formula	symmetry	system	theory	result	experiment
SnMg4SiO8	#216	phosphorus replacing oxygen (P_O) (next to 1 Si), with 6.25% phosphorus	r2SCAN meta-GGA	lattice parameter a 8.504 angstrom; mean distance between the dopant and the closest atom 2.110 angstrom; ΔV_atom/V_atom 5.975 %	-
TiZrBa2O6	#225	nitrogen replacing oxygen (N_O), with 16.7% nitrogen	GGA-PBE	total magnetic moment per cell 1 μB; largest local spin magnetic moment μ_spin 0.589 μB	-
CsRb3H4	Pm-3m	neutral H vacancy (next to 2 Cs and 4 Rb), 32-atom cell, from the pure elements	GGA-PBEsol	E_form 0.9 eV	-
CaCH2O3Cl	C2/m	neutral C interstitial, 32-atom cell	HSE06@PBE	calculated widest band gap in the vicinity of the Fermi level 3.211 eV; calculated gap between the highest occupied and lowest unoccupied levels 3.211 eV	-
Ge2SnSiO8	#71	-	rigid-ion Morse (force field)	S-wave velocity of the polycrystalline material 4.862 km/s; elastic Debye temperature θ_D 752.5 K	-
1T-IrTe2	-	(10-10)-oriented surface, 3.4 Å thick	GGA-PBE	work function Φ 5.1 eV	IrTe2 (P-3m1): work function 5.3 eV (single crystal, (001) face, 298 K, photoemission secondary-electron edge)
SnCu3	#194	(0001)-oriented surface, 8.5 Å thick	r2SCAN meta-GGA	surface energy σ 1.0 J m-2	-
AgLaOS	#129	(100)-oriented surface, 12.3 Å thick	GGA-PBE	calculated bandgap energy 1.1 eV	-